Simulation summary

* NaMgZnBO$_{3}$Br$_{2}$ (No. 146): DFT (PBEsol) energy of formation -2.00 eV/atom
* Lu$_{2}$Sn (No. 194): SG4 energy of formation -0.56 eV/atom
* Ti$_{5}$Ta (No. 65): PET-OMat-S (machine-learned potential) energy of formation 0.10 eV/atom
* CaLaCu (No. 63): BEEF-vdW energy of formation -0.12 eV/atom
* TaGaSeCl$_{4}$ (No. 5): r2SCAN+rVV10 energy of formation -1.21 eV/atom
* B2 RhGa (Pm-3m): TM energy of formation -0.78 eV/atom; vs observed: formation enthalpy = -146.4 kJ/mol (powder, high-temperature direct synthesis calorimetry)
* YCoAl5 (P4/mmm): DFT (PBEsol) energy of formation -0.48 eV/atom
* molybdenum phosphide (MoP) (No. 63): DFT (r2SCAN) energy of formation -0.37 eV/atom
* half-Heusler TaFeSb: PET-OMat-S (machine-learned potential) energy of formation -0.28 eV/atom
* ScAuTe$_{3}$ (No. 36): rVV10 energy of formation -0.48 eV/atom
* RuCu$_{3}$ (No. 139): optPBE-vdW energy of formation 0.29 eV/atom
* Zn$_{3}$Ge (No. 221): hybrid DFT (HSE06) energy of formation 0.15 eV/atom
* CdZnGeS4 (I-4): mBEEF energy of formation -0.63 eV/atom
* AgCr$_{2}$BiF$_{8}$ (No. 97): r2SCAN+rVV10 energy of formation -2.45 eV/atom
* La$_{2}$PtAu (No. 123): TM energy of formation -0.78 eV/atom
* LiAgAl2S4 (I-4): PET-MAD-S 1.6 (machine-learned potential) energy of formation -1.22 eV/atom
* RbKCd$_{2}$Sb$_{2}$ (No. 164): optB88-vdW (remark: doubtful: it includes the strain energy of another functional's geometry) energy of formation -0.45 eV/atom
* NbMoSe3Te (P3m1): vdW-DF-cx energy of formation -0.65 eV/atom
* CdRuNiPb (No. 216): hybrid DFT (HSE06) energy of formation 0.25 eV/atom
* Hf$_{3}$Zr$_{2}$SSe$_{9}$ (No. 156): r2SCAN+rVV10 energy of formation -1.59 eV/atom
* C$_{2}$Si$_{3}$ (No. 8): vdW-DF-cx (remark: doubtful: it includes the strain energy of another functional's geometry) energy of formation 0.47 eV/atom
* Ag$_{2}$SnSe$_{2}$Te (No. 36): DFT (r2SCAN) energy of formation -0.24 eV/atom
* Sc3C (P63/mcm): SevenNet-0 (machine-learned potential) energy of formation -0.33 eV/atom
* SrAu$_{2}$AlSn (No. 44): DFT (PBEsol) energy of formation -0.57 eV/atom